| Compound | Symmetry | Case | Theory | Remark | Result | experiment |
|---|---|---|---|---|---|---|
| LiAlW$_{4}$Si$_{7}$N$_{16}$ | No. 166 | - | DFT-r2SCAN | - | Young's modulus 203 GPa | - |
| Na$_{2}$Pt$_{3}$Sb | No. 166 | - | r2SCAN, intrinsic part, bands filled at 300 K | - | spin Hall conductivity in r2SCAN 154 ħ/e S/cm; spin Hall conductivity in r2SCAN with the spin along its own flow 374 ħ/e S/cm | - |
| Rb6Ni5O9(O2) | P-1 | - | r2SCAN+U | - | bulk modulus 26 GPa | - |
| Be$_{3}$AlTi$_{4}$N$_{7}$ | No. 156 | - | DFT-PBEsol | - | bulk modulus 254 GPa | - |
| (112) Tm$_{3}$As$_{2}$S$_{3}$ surface | No. 139 | - | r2SCAN+rVV10 | - | surface energy 0.92 J/m2 | - |
| CsKI2 | P4/nmm | - | r2SCAN+rVV10 | - | net magnetic moment 0.00 μB/atom | - |
| HfTeSe | No. 186 | - | r2SCAN+rVV10 | - | shear modulus 17 GPa; Young's modulus 43 GPa | - |
| cupric oxide | No. 14 | - | r2SCAN+U | - | volume 9.9 Å³/atom | CuO (C2/c): volume = 10.13 Å³/atom (diffraction) |
| TlCuO | P212121 | - | r2SCAN+U | - | density 7.85 g/cm³; energy above competing phases 35 meV/atom | - |
| CrWO$_{4}$ | No. 12 | temperature: 300 | DFT-r2SCAN | without scattering by spins | lattice thermal conductivity in its best direction at 300 K by the Boltzmann equation in r2SCAN 52.12 W/(m K); mean lattice thermal conductivity with one isotope of each element at 300 K by the Boltzmann equation in r2SCAN 36.70 W/(m K); lattice thermal conductivity along a at 300 K by the Boltzmann equation in r2SCAN 26.85 W/(m K); lattice thermal conductivity along b at 300 K by the Boltzmann equation in r2SCAN 52.12 W/(m K); lattice thermal conductivity along c at 300 K by the Boltzmann equation in r2SCAN 29.76 W/(m K) | - |
| orthorhombic perovskite scandium aluminate | - | temperature: 300, grain: 20 | DFT-HSE06 | - | lattice thermal conductivity along c at 300 K by the Boltzmann equation in HSE06 11.76 W/(m K) | - |
| 4H-SiC | P63mc | temperature: 300, grain: 20 | DFT-r2SCAN | - | lattice thermal conductivity along c at 300 K by the Boltzmann equation in r2SCAN 341.56 W/(m K) | thermal conductivity = 345 W/(m K) (4H, single crystal, along c, 300 K, semi-insulating) |
| CrMoSe$_{2}$S$_{2}$ | No. 187 | - | r2SCAN+rVV10 | without scattering by spins | lattice thermal conductivity along a at 300 K by the Boltzmann equation in r2SCAN 62.35 W/(m K); lattice thermal conductivity along b at 300 K by the Boltzmann equation in r2SCAN 62.35 W/(m K); lattice thermal conductivity along c at 300 K by the Boltzmann equation in r2SCAN 1.50 W/(m K); mean lattice thermal conductivity with one isotope of each element at 300 K by the Boltzmann equation in r2SCAN 47.65 W/(m K); lattice thermal conductivity in its best direction at 300 K by the Boltzmann equation in r2SCAN 62.35 W/(m K) | - |
| Gd3Ga5O12 | Ia-3d | - | DFT-r2SCAN | the magnetic order is undecided | net magnetic moment 0.00 μB/atom | - |
| tristrontium tungstate | No. 15 | - | r2SCAN+U | - | calculated least direct gap 3.31 eV | - |
| TiV2W | Fm-3m | - | DFT-r2SCAN | - | net magnetic moment 0.69 μB/atom | - |
| ZrTaC$_{2}$ | No. 166 | - | DFT-r2SCAN | - | width of the hyperbolic range of photon energy 0.00 eV; chroma C* 11; lightness L* 58; redness a* 4; yellowness b* -10; least plasma energy over polarisations 6.08 eV | - |
| (110) zinc-blende cobalt mononitride surface | - | - | DFT-r2SCAN | - | surface energy 1.50 J/m2 | - |
| Au2InGaTe4 | Pccm | - | DFT-r2SCAN | - | density 7.06 g/cm³; energy above competing phases 10 meV/atom; cohesive energy 2.95 eV/atom | - |
| BaAg6Al2 | C2/m | - | DFT-r2SCAN | - | net magnetic moment 0.00 μB/atom | - |
| LaTh2CuAs4 | I-42d | (101) surface | DFT-r2SCAN | - | surface energy 1.15 J/m2 | - |
| magnesium tetraboride | No. 62 | - | DFT-r2SCAN | - | electronic permittivity by r2SCAN 10.56 | - |
| Li2SnSe2Cl2 | R-3m | - | Meep, on r2SCAN with the gap of HSE06 | - | wire-grid extinction ratio at 193 nm 31.4 dB; wire-grid transmittance at 193 nm 28 % | - |
| HfGe | Cmcm | - | DFT-r2SCAN | - | resistivity at 300 K of a square wire 8 nm wide in r2SCAN 43.9 μΩ cm | - |
| (111) V$_{6}$IrSi surface | No. 200 | - | DFT-r2SCAN | - | surface energy 2.92 J/m2 | - |
| CsCr$_{3}$S$_{3}$ | No. 69 | - | r2SCAN, from the Fermi surface | - | mean plasma frequency 1.97 eV | - |
| Bi2S3 | Pnma | - | HSE06+D3 | - | calculated least direct gap 1.92 eV; density 7.23 g/cm³; energy above competing phases -90 meV/atom | density = 6.78 g/cm³ (orthorhombic, 298 K); Bi2S3 (Pnma): smallest direct gap = 1.7 eV (electrodeposited film) |
| CaNiO$_{3}$ | No. 63 | - | DD-RSH-CAM | - | calculated excess of the least direct gap over the band gap by DD-RSH-CAM 0.09 eV | - |
| Mn$_{2}$NiBe | No. 129 | - | DFT-r2SCAN | - | volume 11.6 Å³/atom | - |
| Li3TaO4 | C2/c | temperature: 300 | Boltzmann equation in PET-MAD, on a structure that the potential relaxed and DFT didn't | - | share of the lattice thermal conductivity that is tunnelling between modes at 300 K by the Boltzmann equation in a learned potential 21.61 %; share of the heat-carrying phonons' scattering that is by four-phonon collisions at 300 K by the Boltzmann equation in a learned potential 5.6 %; free path beyond which half of the heat is carried at 300 K by the Boltzmann equation in a learned potential 31.2 nm; lattice thermal conductivity along a at 300 K by the Boltzmann equation in a learned potential 3.45 W/(m K); lattice thermal conductivity along b at 300 K by the Boltzmann equation in a learned potential 3.30 W/(m K); lattice thermal conductivity along c at 300 K by the Boltzmann equation in a learned potential 3.51 W/(m K) | - |
| (010) ZnAl$_{2}$SnN$_{4}$ surface | No. 7 | - | DFT-r2SCAN | - | surface energy 1.69 J/m2 | - |
| LaSn$_{6}$Ru$_{3}$IrTe$_{6}$ | No. 148 | - | DFT-r2SCAN | - | electronic permittivity by r2SCAN 22.17 | - |